Crystal, Space group, System, Functional, Remark, Result, measured
MnNi5Ga4, P4/mmm, at 20 GPa, WC, -, N(E) within ~0.2 eV of E_F 0.493 states/eV per atom; spin polarization near the Fermi level -10.60 %; maximum site-projected spin moment 3.376 Bohr magnetons, -
La2SiO5, C2/c, +3% biaxial strain in the (001) plane, DFT-PBEsol, -, elastic strain energy 13.61 meV/atom; avg. in-plane stress (+ = tension) 4.526 GPa, -
orthorhombic Sr2HgAsSb, Cmc2_1, -, DFT-HSE06, -, "calculated direct gap E_g,dir 0.464 eV", -
monoclinic ZnSn2O5, C2/c, constrained to the ZnGe2O5 lattice, DFT-r2SCAN, -, "calculated direct gap E_g,dir 2.140 eV", -
monoclinic C2H12B2N2, P2_1/c, at a pressure of 6 GPa, HSE06+D3, -, largest H–ligand distance in the first coordination shell 1.216 Å; relative volume variation -19.04 %, -
tetragonal SrGeTe2, P4/mmm, -, PET-OMAD-S (machine-learned potential), without LO-TO splitting, top zone-centre optical mode 171 cm⁻¹, -
tetragonal VRu4Ge3, I4/mmm, -, GAM, doubtful, spin polarization near the Fermi level 74.26 %, -
KPrS2, R-3m, +1.6% biaxial strain in the (0001) plane, DFT-HSE06, -, net spin moment 0.50 μB/atom, -
orthorhombic PdCu4, Immm, -, HSEsol, -, volume per atom 12.1 Å³ per atom, PdCu4 (P42/m): volume = 12.44 Å³/atom (diffraction)
tetragonal Mo2Au, I4/mmm, at a pressure of 5 GPa, DFT-r2SCAN, -, calculated band gap 0.00 eV, -
cubic Cu7Cd, Fm-3m, at a pressure of 5 GPa, OFR2, -, N(E) within ~0.2 eV of E_F 0.306 states/eV per atom, -
orthorhombic Hf2ZrVN4, Pmmm, at a pressure of 12 GPa, DFT-HSE06, -, volume per atom 10.8 Å³ per atom, -
tetragonal ordered Mg0.5Zn0.5O, I-42d, "biaxially strained by +1.5% in the (001) plane, cell otherwise fixed", DD-RSH-CAM, -, calculated band gap 5.16 eV, "Mg0.5Zn0.5O (alloy): band gap = 4.5 eV (film, metastable solid solution)"
CrPd, P4/mmm, -, DFT-PBEsol, -, "MCA energy density (+ easy axis, − easy plane) 0.473 MJ/m³; orbital contribution to the magnetic moment of the most magnetic element -0.008 Bohr magnetons; VRH Poisson's ratio 0.228; longitudinal sound speed in the polycrystalline material 5.268 km s⁻¹; shear sound speed (polycrystalline) 3.127 km s⁻¹; elastic Debye temperature θ_D 434.0 K", -
Cd2PbS3, P-3m1, on the lattice of Mg2PbS3, SCAN, -, calculated band gap 0.72 eV, -
hexagonal YLiO2, P6_3/mmc, -, AM05, -, E_f -2.89 eV per atom, -